crystal & symmetry & system & theory & theoretical direct band gap [eV] & observed \\
\hline
ZnPbSn$_2$P$_3$Sb & No. 1 & biaxial ε$_∥$ = +1%, (100) plane & HSE06 hybrid DFT & 1.139 & - \\
InPO$_2$S$_2$ & No. 1 & - & DD-RSH-CAM & 5.265 & - \\
BaAg$_2$SnS$_2$Se$_2$ & No. 5 & +2% biaxial (001) strain at constant perpendicular cell length & DD-PBE0 & 1.973 & - \\
Sc$_2$GeSb$_2$Te$_7$ & No. 164 & - & B3PW91 & 1.347 & - \\
CdZn$_3$Se$_3$Te & No. 160 & - & HSE06 hybrid DFT & 1.749 & - \\
Zn$_3$MoN$_4$ & No. 31 & - & r²SCAN0 & 4.531 & - \\
Rb2HfCl2I4 & C2/m & +0.5% uniaxial strain along [100] & WC & 2.369 & - \\
CuBS2 & I-42d & +1% uniaxial strain along [110] & HSE06 hybrid DFT & 2.741 & unstrained CuBS2 (I-42d): band gap = 3.61 eV (powder, UV-Vis diffuse reflectance) \\
α-dilithium oxide & - & biaxial ε$_∥$ = -4.5%, (110) plane & DFT-LDA & 6.340 & - \\
BaSr$_3$Mg$_2$As$_4$ & No. 8 & uniaxial strain ε = +0.75% along [001] & DD-r²SCANH & 2.026 & - \\
Ba$_2$NF & No. 166 & pressure: 6 GPa & evGW0@r²SCAN & 1.722 & - \\
Sn$_2$CP$_4$ & No. 41 & - & HSE06 hybrid DFT & 1.085 & - \\